When Al5CoNi4 (space group P4/mmm, No. 123) (+0.5% uniaxial strain parallel to [100]) is calculated with GGA-PBE, the DOS within ~0.2 eV of E_F is 0.481 states/eV per atom.
When rhodium aluminide (space group R-3m, No. 166) (using the CoAl cell parameters) is calculated with r²SCAN, the DOS within ~0.2 eV of E_F is 0.508 states/eV per atom and the average band velocity magnitude at E_F is 6.990 10⁵ m/s.
We ran GGA-PBEsol on MoSe4Ta (space group P-6m2, No. 187) and found that its DOS within ~0.2 eV of E_F is 0.433 states/eV per atom.
We ran GGA-PBE on CoN2Zr (space group R-3m, No. 166) (remark: not the ground state) and found that its DOS within ~0.2 eV of E_F is 0.600 states/eV per atom, its average band velocity magnitude at E_F is 2.787 10⁵ m/s, its spin polarization ratio near the Fermi energy is 92.08 % and its largest atomic spin magnetic moment is 0.862 μB.
We ran r²SCAN on CuFeO6Sr2 (space group Fm-3m, No. 225) and found that its DOS within ~0.2 eV of E_F is 0.414 states/eV per atom, its spin polarization ratio near the Fermi energy is -45.06 % and its largest atomic spin magnetic moment is 2.677 μB.
We ran RPBE on CaCu5-type Co5La and found that its DOS within ~0.2 eV of E_F is 1.645 states/eV per atom, its spin polarization ratio near the Fermi energy is -80.17 % and its largest atomic spin magnetic moment is 1.510 μB. Experiment gives Co5La (P6/mmm) an ordered moment of 1.6 μB (for Co, 293 K, time-of-flight neutron powder diffraction).
When BaEuSi4 (space group P-3m1, No. 164) is calculated with PBE+D4+U, the DOS within ~0.2 eV of E_F is 0.316 states/eV per atom, the spin polarization ratio near the Fermi energy is -0.88 % and the largest atomic spin magnetic moment is 6.705 μB.
When D019 SnTi3 (space group P63/mmc, No. 194) is calculated with GGA-PBE, the DOS within ~0.2 eV of E_F is 1.081 states/eV per atom.
We ran GGA-PBE on Si4Ti3V (space group Pmmm, No. 47) (+1.2% uniaxial strain parallel to [100]) and found that its DOS within ~0.2 eV of E_F is 0.637 states/eV per atom.
We ran SCAN on SiWZr (space group P3m1, No. 156) and found that its DOS within ~0.2 eV of E_F is 0.494 states/eV per atom and its average band velocity magnitude at E_F is 4.088 10⁵ m/s.
We ran GGA-PBEsol on GeMnPd (space group P-62m, No. 189) and found that its DOS within ~0.2 eV of E_F is 0.321 states/eV per atom, its spin polarization ratio near the Fermi energy is -36.34 % and its largest atomic spin magnetic moment is 3.436 μB.
When AlInO2Ti4 (space group P-6m2, No. 187) (under biaxial strain of +1.6% in the (10-10) plane) is calculated with r²SCAN, the DOS within ~0.2 eV of E_F is 0.643 states/eV per atom.